crystal	symmetry	system	method	remark	net spin moment [Bohr magnetons per atom]	expt.
FePd2Zn intermetallic	P4/mmm	-	r²SCAN	-	0.88	-
Ti6Al2C	Fm-3m	(111) surface, 18.9 Å film	HSE	-	0.39	-
niobium molybdenum chromium nitride (NbMo2CrN2)	P4mm	-	DFT-LDA	-	0.26	-
calcium iridium oxide (CaIr2O6)	P-31m	-	r²SCAN	-	0.44	-
Zr2MnRh intermetallic	P4/mmm	(1 1 0) facet, film thickness 6.8 Å	GGA-PBEsol	-	0.33	-
FeCo2 intermetallic	P-3m1	-	HSE	-	2.33	-
tantalum manganese silicide (TaMn2Si)	Fm-3m	(1 1 0) facet, film thickness 6.2 Å	r²SCAN	-	0.80	-
RhCo8	I4/mmm	-	GGA-PBEsol	-	1.53	-
FeIrB	Fdd2	-	HSE	-	1.00	-
manganese cobalt oxide (MnCoO4)	Imma	-	DFT-LDA	-	0.65	-
GdS2	P21/c	(001) surface, 3.9 Å film	HSE	-	2.33	-
magnesium zinc cobalt fluoride (MgZn2CoF8)	P-1	-	r²SCAN	-	0.25	-
Fe5Co3PtNi	P4mm	(110) surface, 5.8 Å film	HSEsol	-	2.24	-
Fe3Pt4Ni2 intermetallic	C2/m	(1 0 0) facet, film thickness 7.8 Å	HSE	doubtful: the cells may be in different spin or electronic states, so their differences needn't come from the stated change	1.52	-
TiPt2Al	-	(110) film, about 8 Å thick, with In for the outermost Al	HSE	-	0.19	-
Fe3Sn	-	(10-10) film, about 9 Å thick	r²SCAN	-	1.90	-
lithium erbium sulfide (LiErS2)	R-3m	(11-20) facet, film thickness 3.9 Å	HSE	-	0.75	-
CoPt5	P-62m	-	r²SCAN	-	0.73	-
tetragonal strontium iron rhenium oxide	-	-	r2SCAN+rVV10	doubtful	0.30	saturation moment per atom 0.323 μB (polycrystal, 4 K, extraction magnetometry at 30 T)
CoPd2 intermetallic	I4/mmm	(0 0 1) facet, film thickness 22.2 Å	SOGGA	-	0.91	-
Fe5Sn intermetallic	C2/m	(1 0 0) facet, film thickness 14.3 Å	HSE	-	2.38	-
TiEuO3Cl(1 1 0) slab	C2/m	film thickness 10.7 Å	r²SCAN	-	1.00	-
Co3Ga2 intermetallic	P4/mmm	(1 1 0) facet, film thickness 7.9 Å	r²SCAN	-	0.72	-
Fe2HfSi2	Pbcm	(010) surface, 3.5 Å film	PBEsol+SOC	-	0.17	-
FeTi2O5	Cmcm	(001) surface, 5.0 Å film	HSE	-	0.50	-
Mn2Fe3Pd3Ni2 intermetallic	P4mm	(1 1 0) facet, film thickness 5.7 Å	HSEsol	not the ground state	2.11	-
Fe3Co2Ni2 intermetallic	R3m	-	GGA-PBEsol	-	1.65	-
Zr5RuFe4 intermetallic	P4/mmm	(1 1 0) facet, film thickness 6.7 Å	GGA-PBEsol	-	0.30	-
palladium telluride (Pd8Te)	-	slab cut parallel to the (110) plane, approximately 12 Å thick, with Ni on the outermost Pd sites	HSE	-	0.35	-
MnCoGa intermetallic	I4mm	(1 1 0) facet, film thickness 4.2 Å	r²SCAN	-	1.67	-
Ti3VCo4 intermetallic	P4/mmm	-	GGA-PBEsol	-	0.54	-
CrPd8 intermetallic	I4/mmm	-	r²SCAN	-	0.27	-